Simulation summary

According to GGA-PBEsol, C$_3$Si (P$\bar{4}$m2) has a crystallographic density D$_x$ of 3.349 g cm⁻³, an average distance from each atom to its closest neighbor of 1.686 Å, an a-axis lattice constant of 2.785 Å, a c of 4.099 Å and a ⟨d$_{NN}$⟩ (C site, 4-fold coordination) of 1.702 Å.
At the GGA-PBE level, CuAlO$_2$ (R3m) (at 4.5 GPa) shows a volume per atom of 9.6 Å³ per atom. In the lab, CuAlO2 (R-3m) at ambient pressure shows a volume of 10.04 Å³/atom (diffraction).
According to GW (G0W0@PBE), ordered AlP$_{0.25}$As$_{0.75}$ (Amm2) has a calculated band-gap energy of 1.91 eV.
According to Tersoff (force field), ordered Ge$_{0.875}$Si$_{0.125}$ (C2/m) (-0.5% biaxial strain in the (001) plane) has a volume per atom of 22.1 Å³ per atom.
According to SevenNet-0 (machine-learned potential), ScGaO$_3$ (Pm$\bar{3}$m) has a C$_{11}$ of 227.9 GPa, a C$_{12}$ of 63.39 GPa and a C$_{44}$ of -3.74 GPa.
At the GGA-PBEsol level, ordered Hf$_{0.25}$Ti$_{0.75}$Si (P2$_1$/m) shows a mean density of states in a window of roughly ±0.4 eV centred on E$_F$ of 0.381 states/eV per atom and a ΔE relative to the Pm ordered structure (30% unlike pairs) of 3.075 meV/atom.
According to GGA-PBEsol, Cs$_2$AgCuO$_2$ (C2/m) has a lowest zone-center optical phonon frequency (negative if imaginary) of 21.23 1/cm.
According to GFN1-xTB (tight binding), AlB$_3$N$_4$ (Imm2) (at 2 GPa) has a calculated band-gap energy of 0.49 eV.